Calculated properties

RPBE run on α-Si3N4 finished: electron effective mass = 0.70 m₀ [measured: Si3N4 (amorphous): electron mass = 0.5 m_e (film, approximate value)]
PET-OMAD-S (machine-learned potential) run on Ge3Si3N8 (R-3m, no. 166) finished: C44 = 187.7 GPa, Voigt-Reuss-Hill Poisson ratio ν_VRH = 0.193, empirical Vickers hardness estimate = 31.30 GPa, polycrystalline longitudinal elastic wave velocity v_l = 10.03 km/s, v_t (polycrystal) = 6.186 km/s, elastic Debye temperature θ_D = 974.3 K
DFT (r2SCAN) run on Mn2SeTe (C222, no. 21) finished: electron effective mass = 0.85 m₀
DFT-PBEsol run on Cs2HgI4 (P21) finished: volume per atom = 47.5 A^3/atom [measured: volume = 50.80 Å³/atom (diffraction)]
rev-vdW-DF2 run on MgLiBi (P4/nmm, no. 129) (remark: doubtful; without LO-TO splitting) finished: highest Γ-point phonon frequency = 317 cm-1
hybrid DFT (HSE06) run on YScAl2O6 (I-42m, no. 121) finished: calculated electronic band gap = 4.70 eV
PET-OMAD-S (machine-learned potential) run on orthorhombic Ca2Si finished: minimum optical phonon frequency ω_min at the Γ point (imaginary modes negative) = 96.13 cm-1
hybrid DFT (HSE06) run on Pb4S2SeTe (P2/m, no. 10), biaxially strained by -1.5% in the (001) plane finished: calculated electronic band gap = 0.35 eV
PET-OMat-S (machine-learned potential) run on In4Al2As3Sb3 (P3m1) finished: E_form = -0.18 eV/atom
DFT-PBEsol run on α-Ge finished: volume per atom = 23.0 A^3/atom [measured: volume = 22.64 Å³/atom (298 K, diffraction)]
HSE03 run on FeI2, ultrathin sheet, isotropic in-plane strain of +2.4% (remark: doubtful: this k-mesh is coarse for a metal) finished: work function Φ = 5.32 eV
DFT-PBEsol run on Hf4CN3 (Cmmm), +1.5% uniaxial strain along [010] finished: lattice parameter along the a axis = 6.385 Å, lattice parameter b = 9.174 Å, unit-cell edge length c = 3.187 Å, mass per unit volume = 13.66 g/cm^3, mean nearest-neighbor separation = 2.253 Å, smallest first-neighbour distance of nitrogen = 2.256 Å
PET-MAD-S 1.6 (machine-learned potential) run on Ge2BiSb3Se8 (C222) (remark: without LO-TO splitting) finished: highest Γ-point phonon frequency = 177 cm-1
DFT-PBE run on WP2 (Cmc21), +1.2% uniaxial strain along [100] finished: N(E) within ~0.2 eV of E_F = 0.182 states/eV per atom
SevenNet-l3i5 (machine-learned potential) run on Cr6RuCoN2 (P4/mmm) (remark: without LO-TO splitting) finished: highest Γ-point phonon frequency = 875 cm-1
MACE-MPA-0 (machine-learned potential) run on CoCu (P-6m2, no. 187), biaxially strained by +1.5% in the (10-10) plane finished: volume per atom = 11.6 A^3/atom